Benchmark for K2FeCl5·H2O (Pnma)

Volume: calculated: r2SCAN+U 21.37 Å³/atom | experiment: 20.62 Å³/atom (15 K, diffraction)
Density: calculated: r2SCAN+U 2.33 g/cm³ | experiment: 2.372 g/cm³ (erythrosiderite, synthetic); 2.37 g/cm³ (erythrosiderite)
Néel temperature: calculated: r2SCAN+U 16 K | experiment: 14 K (magnetic susceptibility); 14.1 K (single crystal, deuterated (D2O in place of H2O)); 14.06 K